Calculated properties

Q: What does DFT-LDA give for PdIn2 (I4/mcm)?
A: The DOS within ~0.4 eV of EF is 0.422 states/eV per atom.

Task: estimate the r2SCAN+D3(BJ) result for a 2D sheet of W2Mo3S2Se8 (Cm) (1L).
Answer: formation enthalpy -0.68 eV atom⁻¹

Q: What does DFT (PBEsol) give for a v_Ge^0 center (next to 1 C) in Ge3SiC (C2/m) (vs. pure elements, 30 atoms/cell)?
A: The E_form is 1.35 eV.

Task: estimate the hybrid DFT (HSE06) result for a Te_I center (site 2 of 4) in MoI3 (molybdenum triiodide) (Pmmn) (1 out of 24) (remark: doubtful: the cell may not be fully relaxed).
Answer: largest local spin magnetic moment μ_spin 2.375 μB

Task: estimate the rVV10 result for a sheet of YHBrI (P63mc) (3 layers).
Answer: cleaving energy 0.31 J/m2

Q: What does DFT (PBEsol) give for N substituting for O (site 3 of 7) in K2Mo2O7 (P-1) (1 in 28)?
A: The net spin magnetization integrated over the cell is 1 μB and the largest local spin magnetic moment μ_spin is 0.560 μB.

Task: estimate the hybrid DFT (HSE06) result for Ag substituting for Pb (site 1 of 3) in MgPb3Sn2S6 (P3m1) (1 in 9) (remark: doubtful: it includes the strain energy of another functional's geometry).
Answer: energy of substitution 1.14 eV

Q: What does HISS give for CaNiN (calcium nickel nitride) (P42/mmc)?
A: The DOS within ~0.4 eV of EF is 0.357 states/eV per atom.

Task: estimate the hybrid DFT (HSE06) result for a sheet of AlBiSe.
Answer: IP 4.63 eV

Q: What does DFT (PBEsol) give for a (100)-oriented film of CaCo4As2 (around 14 Å in thickness, indices relative to the ordered structure's axes)?
A: The cell length a is 3.606 Å, the unit-cell parameter b is 7.179 Å, the mean nearest-neighbor separation is 2.395 Å and the thickness t measured between outermost atomic centres is 14.21 Å.

Q: What does DFT (r2SCAN) give for a v_Te^0 center in LiCu3TiTe4 (P-43m) (36 atoms/cell)?
A: The mean radial shift ⟨Δr⟩ of the defect's first neighbours (negative if inward) is -0.296 Å and the maximum host-atom displacement is 1.881 Å.

Q: What does HSE12s give for RhCo2NiAg2 (P1)?
A: The calculated Eg is 0.00 eV.

Task: estimate the PET-OMAD-S (machine-learned potential) result for Ag2Cu3 (P4/nmm).
Answer: frequency of the lowest Γ-point optical mode (negative values denote imaginary frequencies) 52.05 cm⁻¹

Q: What does rev-vdW-DF2 give for the (110) Ta5Nb4Pd surface (P4/mmm) (thickness t = 9.3 Å)?
A: The work function is 4.89 eV.

Q: What does hybrid DFT (HSE06) give for a Hg_In center (site 2 of 2) in Y3InO6 (R-3) (1 out of 4)?
A: The calculated widest gap in the density of states around EF is 3.535 eV, the calculated HOMO-LUMO energy gap ΔEHL is 0.587 eV, the net spin magnetization integrated over the cell is 1 μB and the largest local spin magnetic moment μ_spin is 0.160 μB.
In experiments on Y1.5In0.5O3 (alloy, Ia-3), the band gap is 4.7 eV (film, UV-vis transmission).

Task: estimate the MS2 result for the (010) surface of Ga2AlPAs2 (Imm2) (5.9 Å film).
Answer: calculated Eg 0.56 eV

Task: estimate the HSE06+D3(BJ) result for a v_S^0 center (site 3 of 4) in TaNb2MoS8 (Pmm2) (vs. pure elements, 24 atoms/cell) (remark: doubtful: it includes the strain energy of another functional's geometry).
Answer: E_form 3.63 eV

Task: estimate the PET-OMAD-S (machine-learned potential) result for Ba2Au3Ge (Pmm2).
Answer: isotropic shear modulus μ (Hill approximation) 18.02 GPa, E_VRH 48.22 GPa and Poisson's ratio from the Hill-averaged bulk and shear moduli 0.338

Task: estimate the DFT (PBEsol) result for the (100) CaAl2Te4 surface (I422) (thickness t = 8.0 Å).
Answer: calculated minimum direct energy gap 1.957 eV

Task: estimate the PET-OMat-S (machine-learned potential) result for an Ag_Pb center in Ca5Pb3 (P63/mcm) (1 out of 12).
Answer: energy of substitution 0.74 eV

Task: estimate the DFT-LDA result for the (10-10) Ti2Al surface (P-62m) (thickness t = 8.7 Å).
Answer: work function 3.43 eV

Task: estimate the r2SCAN+rVV10 result for the (11-20) LiMnIrO6 surface (P312) (thickness t = 7.5 Å) (remark: doubtful).
Answer: largest local spin magnetic moment μ_spin 2.541 μB

Q: What does DFT (PBEsol) give for the (11-20) surface of BaLaPd2Ga2 (P-3m1) (9.0 Å film)?
A: The mean nearest-neighbor separation is 2.712 Å, the distance between the top and bottom atomic planes of the slab is 6.953 Å and the shortest interatomic distance d_min is 2.490 Å.

Q: What does hybrid DFT (HSE06) give for a v_O^0 center in SrTiO3 (strontium titanate) (R-3c) (40 atoms/cell) (remark: doubtful)?
A: The net spin magnetization integrated over the cell is 2 μB.